nickeline (nickel monoarsenide) in #194, under an applied pressure of 10 GPa
functional: PBE
remark: without LO-TO splitting
maximum zone-center phonon frequency (no LO-TO splitting): 330 1/cm

zinc-blende ZnTe
functional: SevenNet-0 (machine-learned potential)
remark: without LO-TO splitting
maximum zone-center phonon frequency (no LO-TO splitting): 156 1/cm
measured: highest zone-centre phonon 177 cm⁻¹ (zinc blende, single crystal, 300 K, off-resonance Raman)

tantalum(IV) telluride in #194
functional: PBE+D3(BJ)
remark: without LO-TO splitting
maximum zone-center phonon frequency (no LO-TO splitting): 223 1/cm

barium monosilicide in #63
functional: PET-OMat-S (machine-learned potential)
remark: without LO-TO splitting
maximum zone-center phonon frequency (no LO-TO splitting): 334 1/cm

Au5Pb2O6 in P-31m
functional: SevenNet-0 (machine-learned potential)
remark: without LO-TO splitting
maximum zone-center phonon frequency (no LO-TO splitting): 450 1/cm

HfO2 in P42/nmc, +2% biaxial strain in the (110) plane, other dimensions held
functional: PBEsol
remark: without LO-TO splitting
maximum zone-center phonon frequency (no LO-TO splitting): 653 1/cm
measured: unstrained HfO2 (P21/c): highest zone-centre phonon 773 cm⁻¹ (Raman scattering)

α-Sn in Fd-3m, -0.8% uniaxial strain along [001]
functional: PET-OMAD-S (machine-learned potential)
remark: without LO-TO splitting
maximum zone-center phonon frequency (no LO-TO splitting): 185 1/cm
measured: Sn (alpha-Sn, diamond structure, Fd-3m): highest zone-centre phonon 197 cm⁻¹ (film, Raman spectroscopy)

ordered Sn0.5Ge0.5O2 in #65
functional: PBEsol
remark: without LO-TO splitting
maximum zone-center phonon frequency (no LO-TO splitting): 786 1/cm

titanium(IV) oxide in #137
functional: PET-OMat-S (machine-learned potential)
remark: without LO-TO splitting
maximum zone-center phonon frequency (no LO-TO splitting): 625 1/cm
measured: TiO2 (P42/mnm): highest zone-centre phonon 828 cm⁻¹ (300 K, polarised Raman)

ordered Mg0.5Zn0.5O in #26
functional: PBE
remark: without LO-TO splitting
maximum zone-center phonon frequency (no LO-TO splitting): 531 1/cm

NbMoN2 in #187
functional: MACE-MPA-0 (machine-learned potential)
remark: without LO-TO splitting
maximum zone-center phonon frequency (no LO-TO splitting): 550 1/cm

ordered In0.25Ga0.75Te0.25Se0.75 in #156, +0.75% (0001) biaxial strain
functional: r²SCAN+rVV10
remark: without LO-TO splitting
maximum zone-center phonon frequency (no LO-TO splitting): 294 1/cm

Mg2TiMnO6 in #123
functional: PET-OMat-S (machine-learned potential)
remark: not the ground state; without LO-TO splitting
maximum zone-center phonon frequency (no LO-TO splitting): 780 1/cm

Zr3N in #167
functional: PBEsol
remark: without LO-TO splitting
maximum zone-center phonon frequency (no LO-TO splitting): 517 1/cm

PbSi4C5 in P3m1
functional: PET-OMAD-S (machine-learned potential)
remark: without LO-TO splitting
maximum zone-center phonon frequency (no LO-TO splitting): 902 1/cm

RuBi2 in #58
functional: PET-MAD-S 1.6 (machine-learned potential)
remark: without LO-TO splitting
maximum zone-center phonon frequency (no LO-TO splitting): 209 1/cm